Computed values

With DFT (PBEsol), we obtain for Hf1 O6 Pb2 Ru1 (Fm3̄m) a volumetric mass density of 10.16 g/cm³, a nearest-neighbor distance averaged over all atoms of 2.146 Å, a cell length a of 8.024 Å and a mean Ru-site bond distance (CN = 6) of 1.963 Å.

Calculations on Mg3SSe2 (Imm2) with DFT (PBEsol) yield an εs of 7.1.

Calculations on Cd4 S2 Se1 Te1 (Pmm2) with rev-vdW-DF2 yield a longest Se bond length in the first coordination shell of 2.797 Å.

Calculations on α-Sn (Fd-3m) with DFT (PBEsol) yield a V/N of 34.9 Å^3/atom. Measurements on it find a volume of 34.19 Å³/atom (diffraction).

Calculations on Br2 Cs1 F1 Pb1 (P4/mmm) with GLLB-SC yield a hole effective mass mh* harmonically averaged over directions of 0.217 m_0.

With DFT (PBEsol), we obtain for Mo5 Ti1 (P4/mmm) (ε_[100] = -1%, uniaxial) (remark: doubtful: the k-mesh, or the interpolation on it, may be too coarse) a DOS within ~0.2 eV of EF of 0.543 states/eV per atom.

Calculations on Ag2 B1 C2 (I4/mmm) with DFT (PBEsol) yield a DOS within ~0.2 eV of EF of 0.347 states/eV per atom.

With GLLB-SC, we obtain for Al2 As1 Sb1 (Pmn2₁) (-4.5% uniaxial deformation along [010], cell otherwise fixed) an effective mass of electrons of 0.33 m_0.

With optB88-vdW, we obtain for CsLiTa2O6 (Fm-3m) an effective mass of electrons of 0.40 m_0.

Calculations on c-zirconia (at 4 GPa) with DFT (PBE) yield a cell length a of 5.088 Å, a volumetric mass density of 6.214 g/cm³, a nearest-neighbor distance averaged over all atoms of 2.203 Å, a shortest center-to-vertex distance in the Zr coordination polyhedron of 2.203 Å, a longest Zr bond length in the first coordination shell of 2.203 Å and a ΔV/V of -1.622 %. Experimentally, ZrO2 (cubic, Fm-3m) at ambient pressure has a = 5.065 Å and a density of 5.89 g/cm³ (single crystal).

With DFT (PBE), we obtain for CaCO3 (Ama2) a longest Ca bond length in the first coordination shell of 2.443 Å.

Calculations on Bi1 Li2 N4 Ta1 (C2/m) with MACE-MPA-0 (machine-learned potential) yield a G_VRH of 54.87 GPa, a Young's modulus (Voigt–Reuss–Hill average) of 140.2 GPa, a Voigt-Reuss-Hill Poisson ratio ν_VRH of 0.278, a polycrystalline longitudinal sound velocity of 4.722 km/s, a polycrystalline shear wave velocity of 2.619 km/s and a ΘD (elastic) of 380.1 K.

With DFT (PBEsol), we obtain for Ag1 Au3 O2 (R3̄m) a ΘD (elastic) of 122.0 K.

Calculations on Ge1 O8 Si2 Sn1 (P2/m) with rigid-ion Morse (force field) yield a softest optical mode frequency at q = 0 (negative if unstable) of -89.32 cm-1.

Calculations on Cu1 K5 Se3 (P6̄2m) with SevenNet-l3i5 (machine-learned potential) yield a C11 of 28.35 GPa, a C12 of 26.23 GPa, a C13 of 2.38 GPa, a C33 of 40.04 GPa and a C44 of -2.37 GPa.

Calculations on hafnium oxysulfide (P2₁3) with r2SCAN+rVV10 yield a hole effective mass mh* harmonically averaged over directions of 0.607 m_0.